Simulation summary

Sn at the coincidence interface of Cu(111) with Ti(0001), substituting on the most open Cu site, one solute atom per 0.66 nm², matched at 4:3 surface cells, rotated by 30°, Ti strained by -0.6% and -0.6%
functional: r²SCAN
remark: not checked against measurements; an idealized interface, with no sites tried inside the Ti
segregation energy relative to a substitutional site in bulk Cu (negative = favorable segregation): -0.25 eV

GaMe3 adsorbed on bare amorphous InGaZnO4, coverage 0.86 per nm², reacted: split into GaC2H6 (on O) and CH3 (on Ga), 1 Ga-C bond opened
functional: RPBE-D3//r2SCAN+rVV10
remark: not checked against measurements; one small patch, and a learned potential made the glass; other products may be lower
E_ads for reactive adsorption from the gas phase (negative if exothermic): -2.25 eV

Ti_Si in TiSi₂(111) (C54 phase, Si termination, depth 0.6 Å), lattice parameters a < b < c
functional: rev-vdW-DF2
remark: this method missed its lab check on pure metals; the clean surface is partly reconstructed
formation energy of substitutional Ti on the Si site (referenced to the elemental solids): 1.26 eV
segregation energy relative to the equivalent site 4.4 Å below the surface (negative if this site is favored): 0.48 eV

a-Si₃N₄ with 4.3 NH₂ sites and 4.3 NH sites per nm² of surface, C atom (in C7H6O; bonded to H, O and C, and to N of the surface) of reacted benzaldehyde (inserted into a surface Si-N bond), coverage = 0.86/nm2
functional: PBEsol ΔSCF on r2SCAN+rVV10 geometries
remark: not checked against measurements; one small patch, and a learned potential made the glass; the surface is metastable, as it has a lower form; other products may be lower
core-level C 1s binding-energy shift (relative to C bonded to H, O and C in gaseous benzaldehyde): -1.14 eV

beta′-molybdic oxide
functional: rev-vdW-DF2
highest phonon wavenumber, LO-TO splitting not included: 1005 cm-1
zero-point energy: 0.074 eV per atom
molar vibrational entropy at 298 K (per mole of formula units): 75.2 J/(mol K)

fifth transition state in the aqueous cleavage of the Si-N bond of Si(NH2)2F-NH2 (a cluster model of silicon nitride) by water (helped by H3PO4), 3 further explicit waters, etchant at 1 mol/L, associative path; at this point: Si-N breaks
functional: B3LYP-D4/C-PCM
Si(central)–N(leaving) bond length: 3.008 angstrom
magnitude of the imaginary vibrational frequency: 102 cm-1

oxidation of the Si–Si bond in the silicon cluster model Si(OH)₃-SiH₃ by HO₂⁻ in aqueous solution, 1 M etchant, +6 explicit H2O, multi-step oxidation
functional: PBE0-D3(BJ)/SMD//B3LYP-D4
remark: this method missed its lab check
Gibbs free energy barrier at 25 °C (largest rise from the reactants or any preceding minimum): 41.7 kJ/mol
per-bond log10 TST rate (rate in s⁻¹) for 1 M etchant at T = 25 °C: 5.5

an SnS-type monolayer of GeSe, at -2% strain along the zigzag axis with the other axis held, relaxed from a polar start
functional: HSE06 on r2SCAN+rVV10 geometries
remark: not checked against measurements
valence band maximum relative to the vacuum above (at 0.80 of the way from Γ to X): -4.978 eV
CBM energy at 0.77 of the distance from Γ to Y, referenced to the top-surface vacuum level: -3.290 eV

aqueous cleavage of the Si-Cl bond of Si(OSiH3)3-Cl (a cluster model of SiO2 with leftover Cl) by acid hydrolysis with H3O⁺, 3 additional explicit H₂O, etchant at 1 mol L⁻¹, associative reaction path
functional: ωB97M-V/SMD//B3LYP-D4
remark: this method missed its lab check; probably too high, as the hydronium must stay beside the bond
Gibbs free energy barrier at 25 °C (largest rise from the reactants or any preceding minimum): 78.8 kJ/mol
per-bond log10 TST rate (rate in s⁻¹) for 1 M etchant at T = 25 °C: -1.0
log k2 (Eyring, per bond, k2 in M⁻¹ s⁻¹, 25 °C, infinite dilution): -1.0

a 3-atom Mo cluster on Ru(0001), with a quarter layer of O in hcp hollows (2×2), lowest flat-lying form
functional: r2SCAN+rVV10
remark: the slab's magnetism may be an artefact
min. d(Mo–Mo), intracluster: 2.36 angstrom
shortest distance to a surface O atom: 2.13 angstrom
Q_Bader of the cluster: 1.48 e
Hirshfeld net spin population N↑ − N↓ of the cluster: 0.0 Bohr magnetons
adhesion energy of the cluster to the support, without cluster relaxation energy (positive = attractive): 9.59 eV

monoclinic (P21/c) Hf0.5Zr0.5O2 with V on 12.5% of the cation sites and compensating vacancies on 3.12% of the cation sites, stress-free, one quasi-random Zr14Hf13V4O64 cell
functional: LDA
remark: not checked against measurements
pseudocubic short-axis length: 5.029 angstrom
bpc (apc ≤ bpc ≤ cpc): 5.100 angstrom
longest pseudocubic lattice constant: 5.263 angstrom

the gas-phase dissociative electron attachment e⁻ + SnH3(NMe2) → SnH2(NMe2)⁻ + H
functional: r2SCAN-D4//ωB97X-D3(BJ)
remark: not checked against measurements
thermochemical reaction threshold ΔE(0 K): 1.03 eV

Ru in place of one Si atom in the top plane of the Si-terminated tetragonal MoSi2(112) surface, Ru relaxes off the site
functional: r2SCAN+rVV10 on rescaled rev-vdW-DF2 geometries
remark: the same calculation in rev-vdW-DF2 missed its lab check on pure metals
formation energy of substitutional Ru on the Si site (referenced to the elemental solids): 1.44 eV
segregation energy relative to the equivalent site 4.4 Å below the surface (negative if this site is favored): -1.27 eV

clean NiAl(110) with adsorbed CF, adsorbed without dissociation, 1.08/nm²
functional: r2SCAN+rVV10
remark: at best metastable, as a reacted form is lower in r2SCAN+rVV10
surface deformation energy: 0.37 eV
adsorbate deformation energy: 0.20 eV
ΔE_int of the deformed adsorbate and slab: -4.78 eV
ΔEc,nl on adsorption (nonlocal dispersion term): -0.15 eV
change in zero-point vibrational energy on adsorption: 0.08 eV
highest harmonic ν̃ of the adsorbate: 946 cm-1

N₂H₄* → NH₂NH* + H* on Mo(110) already carrying 2.7 × 10¹⁴ CH₂CHCH₂/cm², lateral cell area: 1.12 nm²
functional: harmonic transition-state theory on rev-vdW-DF2
remark: this method missed its lab check on clean surfaces' barriers
lg(k_fwd/s⁻¹) at 200 °C: 9.5
lg(k_fwd/s⁻¹) at 300 °C: 10.1
lg(k_fwd/s⁻¹) at 400 °C: 10.6
log10 of the backward rate constant in site⁻¹ s⁻¹ at 300 °C and unit coverages: -3.3

interstitial H atom near the interface of a SiO₂ layer on Si(110), 5.2 Å inside a-SiO₂ from interface 2, coordinated by 1 O (q = +1) or 1 Si (q = -1)
functional: r²SCAN
remark: one site in one model; one charge is only metastable; the same calculation in HSE06 missed its lab check
Fermi energy relative to the Si VBM at which charge states +1 and -1 are equally stable: 0.81 eV

m-HfO₂ (1̄01) slab in vacuum (P21/c, 10 cation layers), unpassivated
functional: r2SCAN+rVV10
remark: not checked against measurements
avg. cation Bader charge, cation layer no. 1 from surface, avg. of both faces: 2.58 e
avg. cation Bader charge, cation layer no. 2 from surface, avg. of both faces: 2.65 e
avg. cation Bader charge, cation layer no. 3 from surface, avg. of both faces: 2.65 e
avg. cation Bader charge, cation layer no. 4 from surface, avg. of both faces: 2.65 e
avg. cation Bader charge, cation layer no. 5 from surface, avg. of both faces: 2.65 e

surface decomposition of C₂H₅* to CH₃CH* + H* on the Si termination of NiSi₂(111)
functional: optB88-vdW//rev-vdW-DF2
remark: the same calculation in rev-vdW-DF2 missed its lab check
activation barrier relative to the adsorbed reactant: 1.85 eV

isolated neutral Ru–La atom pair, lowest electronic state found, classical scattering, repulsive part of the potential, Ru projectile on a stationary La target, lab-frame energy
functional: scalar-relativistic r2SCAN
remark: not checked against measurements
elastic stopping cross section at 173 eV: 415 eV Å²
elastic stopping cross section at 518 eV: 857 eV Å²
elastic stopping cross section at 1728 eV: 1660 eV Å²
elastic stopping cross section at 5183 eV: 2720 eV Å²

rutile germanium oxide, F_O center, charge +1, atom: Ge with 5 O at 1.81 to 1.88 Å and 1 F at 2.02 Å, 2.0 Å from the defect
functional: r²SCAN
net Bader charge on Ge in the ground state: 2.59 e
shift in the QTAIM atomic charge of Ge from its value in the defect-free crystal: 0.01 e

aluminium antimonide [No. 216], (111) intrinsic stacking fault, at a hole carrier density nh of 10×10^20 cm^-3
functional: HSE06 on r2SCAN geometries
remark: not checked against measurements; the cell has little or no gap
planar fault energy: 23.0 mJ/m²

surface reaction Rh(CH₂CHCH₂)₂_ads → Rh(CH₂CHCH₂)(CH₂CHCH)_ads + H_ads on single-crystal Rh(111)
functional: r2SCAN+rVV10//rev-vdW-DF2
remark: the same calculation in rev-vdW-DF2 missed its lab check; the slab's lower magnetic state isn't used
activation barrier relative to the adsorbed reactant: 0.27 eV

the gas-phase ion-pair formation e⁻ + SiMe2(OSiH3) → SiMe(OSiH3)⁺ + CH3⁻ + e⁻
functional: B2GP-PLYP-D3(BJ)//ωB97X-D3(BJ)
remark: not checked against measurements
thermochemical reaction threshold ΔE(0 K): 10.14 eV

Ni in place of one Co atom in the top plane of the ferromagnetic Co(0001) surface
functional: r2SCAN+rVV10 on rescaled rev-vdW-DF2 geometries
remark: the same calculation in rev-vdW-DF2 missed its lab check on pure metals
substitution energy (Ni taken from ferromagnetic solid Ni, Co returned to ferromagnetic solid Co): -0.11 eV
segregation energy relative to the equivalent site 4.0 Å below the surface (negative if this site is favored): -0.08 eV

the gas-phase dissociation CI → C + I
functional: B2GP-PLYP-D3(BJ)//ωB97X-D3(BJ)
remark: not checked against measurements
ΔE_diss(0 K): 2.59 eV

Cd-doped GaAs (F-43m, 6.9×10²⁰ cm⁻³, 3.12% of Ga sites substituted), host at its undoped r2SCAN lattice constants, with an ordered array of neutral impurities
functional: r²SCAN
remark: not checked against measurements
SOC correction to EV − EF in a rigid-band model of the pristine host at equal hole density: 0.097 eV

aqueous SiF₃-OSi(OH)₃ + H₂F₃⁻ reaction (Si–O cleavage, SiO₂ cluster model), 3 additional explicit H₂O, etchant at 1 mol L⁻¹, associative reaction path
functional: ωB97M-V/C-PCM//B3LYP-D4
remark: this method missed its lab check
G_rel of the reactant complex (RC) at 25 °C, with the infinitely separated reactants set to zero: 9.5 kJ/mol
Gibbs free energy change at 25 °C from the separated reactants to transition state 1 (Si-F bond-forming step): 19.9 kJ/mol
free energy of intermediate 1 (adduct) at 25 °C with respect to the separated reactants: -12.0 kJ/mol
Gibbs free energy of TS2 (Si–F bond formation with H transfer) relative to the separated reactants at 25 °C: 11.5 kJ/mol
ΔG(IM2) relative to isolated reactants (adduct, T = 25 °C): -13.3 kJ/mol
Gibbs energy ΔG at 25 °C of the third intermediate (an adduct) referenced to infinitely separated reactants: -22.3 kJ/mol

wurtzite CoO(0001) with 5.7 bridging OH per nm² (a model of cobalt's native oxide), reaction [C2H3O2]* + HfCl4 → Cl* + [C2H3O2]HfCl3* at a full inhibitor layer of acetic acid (bound by AcOH + OH* → C2H3O2* + H2O; 5.7 per nm²), less one molecule per cell,, 1.40 nm² cell
functional: HSE06-D3(BJ)//r2SCAN+rVV10
remark: not checked against measurements; from a constrained structure, not a true saddle; the constraint may raise the top
saddle-point energy relative to the isolated reactants: -0.56 eV
transition-state energy relative to the adsorbed state: 1.65 eV

gas-phase reaction GeH3(NHtBu) → GeH3 + NHtBu
functional: CCSD(T)//PBE0-D3(BJ)
remark: not checked against measurements
bond strength as the dissociation enthalpy at T = 298 K: 327.5 kJ/mol

FeB-type hafnium monosilicide [No. 62], b < c < a
functional: r²SCAN
cell length a: 6.868 angstrom
length of lattice vector b: 3.771 angstrom
lattice constant c: 5.226 angstrom
measured: a = 6.889, b = 3.772, c = 5.223 Å (diffraction, on the paper's own axes)

reaction NbI₅(g) + 13/2 SiH₃Cl(g) → NbSi₂(s) + 5/4 SiI₄(g) + 13/4 SiH₂Cl₂(g) + 13/2 H₂(g)
functional: RPBE//rev-vdW-DF2
remark: this method missed its lab check, putting depositions too far uphill
reaction energy (electronic): -1.63 eV
ΔG_rxn (200 °C, each gas at 1 bar): -3.33 eV
ΔG_rxn (300 °C, each gas at 1 bar): -3.65 eV
ΔG_rxn (400 °C, each gas at 1 bar): -3.97 eV

calcium and hafnium co-doped zinc blende GaN, 4.17 at.% Ca and 4.17 at.% Hf on the cation sublattice, zero stress, one Ga₄₄Ca₂Hf₂N₄₈ special quasirandom structure (SQS)
functional: r2SCAN+rVV10
Bader charge of Ga (average): 1.64 e
Bader charge of Hf (average): 2.32 e
Bader charge of Ca (average): 1.43 e
Bader charge of N (average): -1.66 e